Computed values

| Compound | Symmetry | Case | Theory | Remark | Result | expt. |
|---|---|---|---|---|---|---|
| MgHf3C | Pm-3m, no. 221 | - | PET-MAD-S 1.6 (machine-learned potential) | without LO-TO splitting | highest zone-center phonon frequency 533 cm⁻¹ | - |
| CuAgAs2N4 | I-4, no. 82 | - | MS2 | - | density of states within about 0.2 eV of the Fermi level 0.303 states/eV per atom | - |
| TeBiCl | P3m1, no. 156 | - | rev-vdW-DF2 | - | volume 32.9 Å³ per atom | - |
| CrNi3Se2S2 | Cmm2, no. 35 | - | MS1 | - | density of states within about 0.2 eV of the Fermi level 0.941 states/eV per atom | - |
| Sn3CdS4 | Pm-3m, no. 221 | under biaxial strain of -2.4% in the (001) plane | PBEsol | - | computed band gap 0.00 eV | - |
| CsB3S5 | P1, no. 1 | +3% uniaxial strain parallel to [100] | r2SCAN | - | mean electron effective mass 1.16 electron masses | - |
| Ni7Si | Fm-3m, no. 225 | -1.2% uniaxial strain parallel to [111] | SOGGA | - | volume 10.2 Å³ per atom | - |
| CsPbBr3 | P4/mbm | - | revM11 | - | onset of strong absorption (10 per μm) 7.577 eV; reflectance at 589 nm 6.571 %; refractive index at 589 nm 1.689; extinction coefficient at 589 nm 0.000; refractive index at 193 nm 1.940; extinction coefficient at 193 nm 0.000 | - |
| Rh5Ni | Cmmm, no. 65 | - | HSEsol | - | computed band gap 0.00 eV | - |
| Hf2ZrN | Cmmm, no. 65 | - | SCAN | - | density of states within about 0.2 eV of the Fermi level 0.405 states/eV per atom; mean Fermi velocity 4.406 10⁵ m/s | - |
| C11H15AgCl2N2O2 | P1 | - | PBEsol0 | - | computed smallest direct gap 2.354 eV | - |
| TiW2Al5 | P4/mmm, no. 123 | - | r2SCAN | - | lattice constant a 3.869 Å; lattice constant c 8.095 Å; density 7.543 g/cm³; mean distance to the nearest neighbour 2.736 Å | - |
| Mo3NbCN3 | Amm2, no. 38 | - | PET-OMat-S (machine-learned potential) | - | formation energy -0.37 eV per atom | - |
| wurtzite mercuric telluride | P6_3mc, no. 186 | with the lattice vectors of CdTe | PET-OMat-S+D3(BJ) (machine-learned potential) | - | shear modulus (Hill average) 12.41 GPa; Young's modulus (Hill average) 34.02 GPa; elastic constant C11 60.87 GPa; elastic constant C12 38.79 GPa; elastic constant C13 30.10 GPa; elastic constant C33 74.49 GPa | unstrained HgTe (F-43m): shear modulus = 14.7 GPa, Young's modulus = 39.4 GPa (290 K, Hill average from single-crystal stiffnesses) |
| Zn4NiCuGa2 | P4/mmm, no. 123 | - | HSE06 | doubtful: it includes the strain energy of another functional's geometry | formation energy -0.03 eV per atom | - |
| MgCd3Zn2Te6 | Cm | - | HSE06 | - | computed smallest direct gap 1.813 eV | - |
| ilmenite-type zinc metatitanate | - | - | BLYP | - | volume 11.0 Å³ per atom | - |
| CsAuHgS2 | Cmme | - | r2SCAN | - | elastic Debye temperature 98.66 K | - |
| ZnPbO3 | R32, no. 155 | ordered R32 structure with 57% unlike-atom pairs | r2SCAN | - | volume 12.3 Å³ per atom | - |
| Cd8SeS3Te4 | Pm, no. 6 | at 3 GPa | HSE06 | - | computed smallest direct gap 0.924 eV | - |
| Be2SnGePAs3 | P1, no. 1 | at 0.5 GPa | HSE06 | - | longest distance from Ge to its first shell of neighbours 2.446 Å; change in volume -0.643 % | - |
| Ag6ZnGa | P-6m2 | - | r2SCAN | - | lattice constant a 5.737 Å; lattice constant c 4.686 Å; density 9.728 g/cm³; mean distance to the nearest neighbour 2.845 Å; shortest distance from Zn to its first shell of neighbours 2.858 Å; longest distance from Zn to its first shell of neighbours 2.868 Å | - |
| Ti2RuNi2Si5 | P4mm | - | r²SCAN+rVV10 | - | density of states within about 0.4 eV of the Fermi level 0.392 states/eV per atom; energy relative to the P4/mmm order -4.437 meV/atom | - |
| antimony (Sb) | Im-3m, no. 229 | at 4 GPa | r2SCAN | - | volume 25.5 Å³ per atom | Sb (R-3m) at ambient pressure: volume = 30.14 Å³/atom (diffraction) |
| HgAl2O4 | P-42m, no. 111 | - | r2SCAN | - | formation energy -2.35 eV per atom | - |
| Sc2Al | P6_3/mmc, no. 194 | under biaxial strain of +1% in the (10-10) plane | PET-OMAD-S (machine-learned potential) | - | energy relative to the unstrained cell 1.651 meV/atom; mean in-plane stress, positive in tension 1.303 GPa | - |
| GaAlP2 | Cm | - | r2SCAN | - | volume 20.4 Å³ per atom | - |
| LaPt2Si2 | I4/mmm, no. 139 | - | PBEsol | - | volume 17.9 Å³ per atom | - |
| HfZrTi2Se8 | - | nanosheet, in-plane uniaxial ε = +1%, ⊥ shortest lattice translation | LDA | doubtful | work function 5.63 eV | - |
| triclinic niobium trisulfide | - | under +3% shear between [100] and [010] | HSE06+D3 | - | computed smallest direct gap 1.489 eV; energy relative to the unstrained cell 1.933 meV/atom; shear stress 1.088 GPa | unstrained NbS3 (type II, P21/m): band gap = 0.38 eV (Peierls (CDW) gap 2Δ, below the Peierls transition, resistivity) |
| BaHfAs2O8 | P-3m1 | - | r2SCAN | - | formation energy -2.45 eV per atom | - |
| SrPt2AlGe | P4/nmm | - | PET-OMAD-S (machine-learned potential) | - | elastic constant C11 134.7 GPa; elastic constant C12 61.71 GPa; elastic constant C13 97.38 GPa; elastic constant C33 151.3 GPa; elastic constant C44 46.23 GPa | - |